Computed values

According to HSE, CuAl2S4 (I-42m) has a theoretical band gap of 0.19 eV.
Experimentally, Cs2AgBiCl6 (Fm-3m) has a band gap of 2.77 eV (cubic double perovskite, powder, optical absorption). At the G0W0@PBE level, cesium silver bismuth chloride double perovskite (at the r2SCAN+rVV10 geometry) shows a theoretical band gap of 3.41 eV.
At the GW (G0W0@r2SCAN) level, double perovskite La2MgZrO6 shows a theoretical band gap of 6.55 eV.
At the GW (G0W0@r2SCAN) level, LaSiBO5 stillwellite (P3_1, #144) shows a theoretical band gap of 8.34 eV.
At the HSE level, Rb2KPa3S8 (R3m) shows a theoretical band gap of 0.29 eV.
Measurements on CuNb3O8 (P21/c) find a band gap of 1.27 eV (powder, optical absorption edge). According to G0W0@r2SCAN, plus r2SCAN's shift by spin-orbit coupling, CuNb3O8 (P2_1/c, #14) (r²SCAN-relaxed geometry) has a theoretical band gap of 1.22 eV.
When Bi2Se3 (R-3m) is measured, the band gap is 0.27 eV (tetradymite, 298 K). According to PBE0, rhombohedral bismuth selenide (R-3m, #166) has a theoretical band gap of 1.80 eV.
According to HSE, Ra2ScCmO6 (Fm-3m, #225) has a theoretical band gap of 0.13 eV.
At the GW (G0W0@r2SCAN) level, BaYCuS3 (Cmcm, #63) shows a theoretical band gap of 2.47 eV.
At the HSE level, Ca3NbO6 (R-3, #148) shows a theoretical band gap of 0.16 eV.